Calculated properties

With DFT-r2SCAN, we obtain for La3Pt4Cu2 (C2/m) a V/N of 21.9 Å³/atom.

With DFT-r2SCAN, we obtain for Ca1 Ge2 Pt3 (P6/mmm, #191) a V/N of 18.1 Å³/atom.

With DFT-r2SCAN, we obtain for Ba2 Ga4 Ge3 In1 (P-4m2, #115) a V/N of 23.9 Å³/atom.

Calculations on In4 Ni15 Si1 (P4/mmm, #123) with DFT-r2SCAN yield a V/N of 12.2 Å³/atom.

Calculations on B3 Li3 O9 Pr2 (P2$_1$/c, #14) with DFT-r2SCAN yield a V/N of 10.5 Å³/atom. Experimentally, B3 Li3 O9 Pr2 (P21/c) has a volume of 10.34 Å³/atom (diffraction).

Calculations on PtAu5 (Cmmm) with DFT-r2SCAN yield a V/N of 17.1 Å³/atom.

With DFT-r2SCAN, we obtain for Au2 Nb2 Pt1 (Immm, #71) a V/N of 16.9 Å³/atom.

With DFT-r2SCAN, we obtain for Ag1 Pt2 S4 (Fd-3m, #227) a V/N of 19.3 Å³/atom.

Calculations on C8H16N2O8S2 (P-1) with r²SCAN+rVV10 yield a V/N of 8.8 Å³/atom. In the lab, it shows a volume of 9.32 Å³/atom (295 K, diffraction).

With r²SCAN+rVV10, we obtain for K2SnAs2S6 (P-3) a V/N of 25.2 Å³/atom. Measurements on K2SnAs2S6 (P-3) find a volume of 25.59 Å³/atom (293 K, diffraction).

Calculations on Ba1 Cu1 (Pnma, #62) with DFT-r2SCAN yield a V/N of 35.2 Å³/atom.

With DFT-r2SCAN, we obtain for CsLi7(P2O7)2 (P-1) a V/N of 12.0 Å³/atom. When it is measured, the volume is 12.04 Å³/atom (293 K, diffraction).

Calculations on Bi1 K3 Te3 (P2$_1$3, #198) with r²SCAN+rVV10 yield a V/N of 38.7 Å³/atom. In experiments on it, the volume is 39.82 Å³/atom (diffraction).

Calculations on Na2 O7 Pu2 Rb1 (Cmcm, #63) with DFT-r2SCAN yield a V/N of 15.2 Å³/atom.

Calculations on Rh4 Sb3 Sn1 Sr2 (P-4m2, #115) with DFT-r2SCAN yield a V/N of 22.0 Å³/atom.

Calculations on NiAu7 (Fm-3m) with DFT-r2SCAN yield a V/N of 16.7 Å³/atom.

With r²SCAN+rVV10, we obtain for Na1 S3 U1 (P2$_1$/m, #11) a V/N of 26.1 Å³/atom.

With DFT-r2SCAN, we obtain for Rh2 Ta1 Ti1 (P4/mmm, #123) a V/N of 15.1 Å³/atom.

Calculations on Ag1 Br5 Sb1 Tl1 (C2/c, #15) with r²SCAN+rVV10 yield a V/N of 32.4 Å³/atom.

With DFT-r2SCAN, we obtain for K2 O12 Sr1 V4 (P4/nbm, #125) a V/N of 16.7 Å³/atom. Experiment gives K2 O12 Sr1 V4 (P4/nbm) a volume of 16.75 Å³/atom (diffraction).

With DFT-r2SCAN, we obtain for Sc2HfFe (Cmcm) a V/N of 20.1 Å³/atom.

Calculations on Sr2Pt4ZnSn3 (P-4m2) with DFT-r2SCAN yield a V/N of 22.5 Å³/atom.

Calculations on Sr2Cu4SbAs3 (P-4m2) with DFT-r2SCAN yield a V/N of 19.5 Å³/atom.

With r²SCAN+rVV10, we obtain for C$_{15}$H$_{10}$Cl$_4$N$_2$O$_5$ (P-1, #2) a V/N of 11.3 Å³/atom.